| Crystal | Symmetry | Functional | Remark | Formation energy per atom [eV atom⁻¹] | experiment |
|---|---|---|---|---|---|
| NbW4 | C2/m, no. 12 | PET-OMat-S (machine-learned potential) | - | 0.0 | - |
| Cs3Tl2GaO6 | C2/m, no. 12 | DFT (PBEsol) | - | -1.2 | - |
| CoSbS | P21/c, no. 14 | hybrid DFT (HSE06) | doubtful: it includes the strain energy of another functional's geometry | -0.4 | - |
| diaspore-type HGaO2 | - | DFT (PBEsol) | - | -1.7 | formation enthalpy -705.1 kJ/mol (powder, from solubility measurements and heat-capacity entropy) |